Computed values

| Compound | Space group | System | Theory | Result | lab value |
|---|---|---|---|---|---|
| CuGa2AsSe2 | I-4m2 | - | r²SCAN | κ<sub>L</sub> along a at 300 K (BTE, r2SCAN) 10.79 W/m·K; b-axis κ<sub>l</sub> at T = 300 K obtained by solving the BTE with the r²SCAN functional 10.79 W/m·K; c-axis κ<sub>lat</sub> at 300 K from first-principles Boltzmann transport (r²SCAN) 7.16 W/m·K; phonon MFP at 50% of cumulative κ<sub>L</sub> at 300 K from the Boltzmann transport equation with r2SCAN 123.1 nm; isotopically pure average lattice thermal conductivity at 300 K (r2SCAN, BTE) 9.72 W/m·K; fractional four-phonon contribution to the inverse lifetime of heat-carrying phonons at 300 K from Boltzmann transport theory at the r2SCAN level 13.1 % | - |
| Li2(OH)I | Pnma | - | r²SCAN+rVV10 | net spin moment 0.00 μ_B/atom | - |
| Zr<sub>3</sub>NbC<sub>4</sub> | Pm-3m, cubic | - | r²SCAN | shear elastic modulus 189 GPa; elastic modulus 454 GPa | - |
| Ag<sub>2</sub>AlBS<sub>4</sub> | I-4, tetragonal | - | r²SCAN+rVV10 | volumetric mass density 4.30 g/cc; ΔE vs. competing phases 17 meV atom⁻¹; cohesive energy per atom 4.20 eV per atom | - |
| BaAgZn | P6<sub>3</sub>/mmc, hexagonal | - | r²SCAN | shear elastic modulus 9 GPa; elastic modulus 24 GPa | - |
| SrAs<sub>2</sub>S<sub>4</sub> | P1, triclinic | - | at 0 K, r²SCAN+rVV10 | maximum clamped Pockels coefficient r^S 33.16 pm/V; max. n³r^S 585.0 pm/V; n³r^S/ε in the optimum orientation (ε ∥ applied field) 29.96 pm/V | - |
| hollandite-type KRu<sub>4</sub>O<sub>8</sub> | - | - | r²SCAN | calculated energy band gap 0.00 eV | - |
| MgGa2SiN4 | Pmn21 | temperature: 300, grain: 20 | r²SCAN+rVV10 | maximum directional lattice thermal conductivity at 300 K from the Boltzmann transport equation with r2SCAN 81.08 W/m·K; isotopically pure average lattice thermal conductivity at 300 K (r2SCAN, BTE) 80.03 W/m·K; fractional four-phonon contribution to the inverse lifetime of heat-carrying phonons at 300 K from Boltzmann transport theory at the r2SCAN level 2.1 %; phonon MFP at 50% of cumulative κ<sub>L</sub> at 300 K from the Boltzmann transport equation with r2SCAN 439.9 nm; κ<sub>L</sub> along a at 300 K (BTE, r2SCAN) 81.08 W/m·K; b-axis κ<sub>l</sub> at T = 300 K obtained by solving the BTE with the r²SCAN functional 70.86 W/m·K | - |
| cubic silver orthomolybdate | - | - | r²SCAN | ε<sub>∞</sub> 4.81; lowest optical phonon frequency ω<sub>opt</sub>(Γ) 58 1/cm; frequency of the highest optical mode at the Γ point (LO–TO splitting included) 863 1/cm | - |
| BaAl(BO<sub>3</sub>)F<sub>2</sub> (barium aluminum borate difluoride) | P-62c, hexagonal | - | HSE | calculated minimum vertical gap between the valence and conduction bands 8.40 eV; calculated electronic band gap E<sub>g</sub> with SOC included 8.29 eV | optical gap 7.52 eV (UV absorption edge) |
| Ta<sub>5</sub>W<sub>3</sub> | P4/mmm, tetragonal | - | r²SCAN | mean imaginary relative permittivity ε″ due to interband transitions in the 800–2500 nm range 27.9; average C<sub>abs</sub>/V of a small sphere in water (λ = 700–1350 nm) 5.8 μm² per μm³; average C<sub>abs</sub>/V of a small sphere in water (λ = 400–700 nm) 12.8 μm² per μm³ | - |
| Dy5AuTl4 | P4/mmm | - | GGA-PBEsol | volumetric mass density 12.09 g/cc; total DOS at the Fermi energy 0.70 per eV per atom | - |